{"compound": "InBi", "space_group": "P4/nmm, #129", "system": "+3% biaxial strain parallel to (100)", "method": "DFT (r2SCAN)", "average DOS within approximately ±0.2 eV of the Fermi level [states/eV per atom]": 0.286, "average in-plane stress (tensile positive) [GPa]": 1.085}
{"compound": "Fe₄CoAl₂", "space_group": "R-3m, #166", "system": "pressurized to 6 GPa", "method": "DFT (PBEsol)", "a [angstrom]": 3.922, "c lattice constant [angstrom]": 17.12, "crystal density [g cm⁻³]": 7.345, "⟨dNN⟩ [angstrom]": 2.369, "shortest center-to-vertex distance in the Al coordination polyhedron [angstrom]": 2.409, "d_max from Al to its first coordination shell [angstrom]": 2.800}
{"compound": "Nb₂PdTe₄", "space_group": "C2/m, #12", "method": "DFT (PBEsol)", "average DOS within approximately ±0.2 eV of the Fermi level [states/eV per atom]": 0.577, "GH [GPa]": 31.95, "Hill-averaged Young's modulus [GPa]": 85.41, "Poisson's ratio (Hill)": 0.337, "aggregate compressional wave velocity VP [km/s]": 3.953, "vt (polycrystal) [km/s]": 1.962}
{"compound": "ZrV3S5Te3", "space_group": "P3m1", "method": "r²SCAN+D3(BJ)", "E_f [eV per atom]": -0.90}
{"compound": "Ca₂RuO₄", "space_group": "Cmce, #64", "system": "pressurized to 16 GPa", "method": "MS-PBEl", "average DOS within approximately ±0.4 eV of the Fermi level [states/eV per atom]": 0.276, "DOS spin polarization near EF [%]": -8.95, "largest on-site spin moment [μB]": 1.250, "experiment": "Ca2RuO4 (Pbca): ordered moment 1.3 μB (for Ru, by neutron diffraction, on a powder)"}
{"compound": "Ga₄Al₄P₅As₃", "space_group": "Pmm2, #25", "method": "DFT (PBEsol)", "average volume per atom [Å³/atom]": 21.2}
{"compound": "Cr₃As₂O₈", "space_group": "P-1, #2", "system": "lattice parameters set to Cu₃As₂O₈ values", "method": "DFT (PBEsol)", "remark": "doubtful: two programs disagree under PBEsol", "largest on-site spin moment [μB]": 3.122}
{"compound": "MnFePd2Ni4", "space_group": "Pmm2", "method": "PET-OMat-S (machine-learned potential)", "E_f [eV per atom]": -0.09}
{"compound": "rocksalt NiO", "system": "+1.6% biaxial strain parallel to (001)", "method": "revTPSS", "remark": "not the ground state", "calculated VBM–CBM gap [eV]": 0.00, "experiment": "unstrained NiO (Fm-3m): band gap 4.2 eV (probably from optical gap)"}
{"compound": "Ca2Rh", "space_group": "Pnma", "method": "DFT (PBEsol)", "lowest zone-centre optic mode frequency (negative when imaginary) [cm⁻¹]": 47.76}
{"compound": "GaB₃N₄", "space_group": "Imm2, #44", "system": "pressurized to 6 GPa", "method": "HSE06@PBE", "calculated VBM–CBM gap [eV]": 2.32}
{"compound": "Hf₃Mo₂C₂N₃", "space_group": "R3m, #160", "method": "DFT (PBEsol)", "average volume per atom [Å³/atom]": 11.2}